LuInV2O8 (I-4m2) by r2SCAN meta-GGA (remark: doubtful: the cell and its end members may not have kept one structure) => energy relative to the composition-weighted average of LuVO₄ and InVO₄ in their I41/amd forms 6.383 meV atom⁻¹
SrCa2Al (P4/mmm) by HSE06 hybrid DFT => E_f -0.06 eV per atom
Mg₂La₂Pd (#139), on the lattice of Mg2Sc2Pd by DFT (PBEsol) (remark: doubtful) => DOS near E_F (about ±0.2 eV) 0.865 states/eV per atom
TeSO₆ (#148) by DFT-LDA (remark: without LO-TO splitting) => highest-frequency Γ mode without LO–TO splitting 809 cm⁻¹
SrZnCu₂As₂ (#164) by DFT (PBEsol) => E_f -0.42 eV per atom
Sr₂PdPtCd₆ (#38) by r2SCAN meta-GGA (remark: doubtful: two programs disagree under PBEsol) => lattice constant c 12.75 Å
Bi₃AsSe₃Te₃ (#160) by r²SCAN+D3(BJ) => average volume per atom 30.1 Å^3/atom
ZrSiS (P4/nmm) by DFT (PBEsol) => average volume per atom 16.6 Å^3/atom [measured: volume = 16.86 Å³/atom (diffraction)]
VCl₂ (#12), +4.5% shear strain between [010] and [001] by r²SCAN+D3(BJ) => maximum zone-centre phonon frequency ω_max of the modelled cell 317.5 cm⁻¹, highest spin magnetic moment among all atomic sites 2.562 μ_B, strain energy per atom 1.058 meV atom⁻¹, shear stress σ_s 0.354 GPa
CaSiO₂S (#99) by DD-PBE0 => computed minimum direct band gap 3.063 eV
Al2Se2S (Cm) by rVV10 => G_VRH 21.31 GPa, Young's modulus E in the Hill approximation 54.30 GPa, maximum zone-centre phonon frequency ω_max of the modelled cell 473.6 cm⁻¹, energy relative to the composition-weighted average of Al₂Se₃ and Al₂S₃ in their P3m1 forms 6.228 meV atom⁻¹, Poisson's ratio (Voigt–Reuss–Hill average) 0.274
HfSnS₂Se₂ (#164), -1.5% biaxial strain in the (0001) plane by PBE0 => computed minimum direct band gap 2.342 eV
In₅GaP₄Sb₂ (#21), -0.5% uniaxial strain along [010] by MACE-MPA-0 (machine-learned potential) => minimum optical phonon frequency ω_min at the Γ point (imaginary modes negative) 46.40 cm⁻¹
Zr3S5Te (P3m1), at 1.5 GPa by optPBE-vdW => average volume per atom 23.7 Å^3/atom
MgGeS₂ (#166) by r²SCAN-L => direction-averaged hole mass m_h (harmonic mean) 0.516 m0
Bi₂O₂S (#58) by r2SCAN meta-GGA => computed minimum direct band gap 1.646 eV
AlPS₃Se (#1) by mBJ (remark: doubtful) => direction-averaged hole mass m_h (harmonic mean) 1.329 m0
BaSrZn2O4 (Pmn21) by DFT-LDA => E_f -2.57 eV per atom
ordered Ba₀.₅Sr₀.₅AlGaO₄ (#147), +0.5% biaxial strain in the (0001) plane by r2SCAN meta-GGA => strain energy per atom 0.515 meV atom⁻¹, direction-averaged in-plane stress σ_ip (positive for tension) 1.163 GPa
V₄AuC₂P (#187) by HSE06 hybrid DFT => computed electronic band gap 0.00 eV
Ga2AlB2N5 (Cm) by r2SCAN meta-GGA (remark: doubtful) => direction-averaged hole mass m_h (harmonic mean) 0.797 m0
TaWSe₃Te (#6) by BEEF-vdW => average volume per atom 24.2 Å^3/atom
NbNi₄ (#87) by PET-OMat-S (machine-learned potential) => G_VRH 68.67 GPa, Young's modulus E in the Hill approximation 184.8 GPa, elastic stiffness coefficient c11 276.1 GPa, elastic stiffness coefficient c12 146.8 GPa, elastic stiffness coefficient c13 173.7 GPa, elastic stiffness coefficient c33 259.1 GPa
CaCd₂C₃N₆ (#12) by r2SCAN meta-GGA => direction-averaged hole mass m_h (harmonic mean) 1.370 m0, G_VRH 21.30 GPa, Young's modulus E in the Hill approximation 59.22 GPa, maximum zone-centre phonon frequency ω_max of the modelled cell 2090 cm⁻¹, energy relative to the composition-weighted average of CdCN₂ and CaCN₂ in their R-3m forms -0.037 meV atom⁻¹, Poisson's ratio (Voigt–Reuss–Hill average) 0.390
IrAlS (#31) by AM05 => effective mass of electrons 0.61 m0
ZrFeRhGa (#216), -0.75% biaxial strain in the (001) plane by r2SCAN meta-GGA (remark: without LO-TO splitting) => highest-frequency Γ mode without LO–TO splitting 240 cm⁻¹
TaAu₅ (#12), at 12 GPa by HSE06 hybrid DFT => computed electronic band gap 0.00 eV
CsAgCaTe2 (I-4m2) by HSE06 hybrid DFT => computed minimum direct band gap 2.581 eV
ordered Ge₀.₁₂₅Si₀.₈₇₅ (#8), -1.6% biaxial strain in the (001) plane by PET-OMAD-S (machine-learned potential) (remark: without LO-TO splitting) => highest-frequency Γ mode without LO–TO splitting 510 cm⁻¹
Ge₆S₂Te₃Se (#8) by HSE06 hybrid DFT (remark: doubtful: it relaxed to a cell whose proportions differ from the given one's by over 8%) => average volume per atom 25.0 Å^3/atom
HfSc₂Au (#123) by HSE06 hybrid DFT => average volume per atom 21.7 Å^3/atom
Cd₄Hg₃S₆Se (#160), at 1 GPa by DFT (PBEsol) => average volume per atom 25.0 Å^3/atom